PBE0 gives Ge2BiSbSe5 [R3m, rhombohedral] (remark: doubtful: the step to a band edge, which was taken from another method's bands, may not hold here) a calculated smallest direct gap of 0.523 eV.
TPSS predicts that PbSi7C8 [Pm, monoclinic] has a calculated smallest direct gap of 0.968 eV.
WC gives TiSiO4 [P2, monoclinic] (+1.5% shear strain between [100] and [001]) a calculated smallest direct gap of 4.001 eV.
HSE06@PBE predicts that PbSiC2 [P3m1, trigonal] has a calculated smallest direct gap of 1.101 eV.
DFT (PBEsol) predicts that HfSnSi2O8 [Cmmm, orthorhombic] has a calculated smallest direct gap of 2.479 eV.
GW (G0W0 from PBE) gives h-BN [P63/mmc] a calculated smallest direct gap of 5.107 eV. Experimentally, BN (hexagonal (layered), P63/mmc) has a smallest direct gap of 6.42 eV (film, 300 K, photocurrent excitation spectroscopy).
mBJ predicts that Zn2SiGeN4 [Pc, monoclinic] (+1% biaxial strain in the (001) plane) has a calculated smallest direct gap of 3.829 eV.
PBE0 predicts that Sc2O3 [P-3m1, trigonal] has a calculated smallest direct gap of 6.427 eV. In the lab, Sc2O3 (cubic, Ia-3) shows a band gap of 6.0 eV.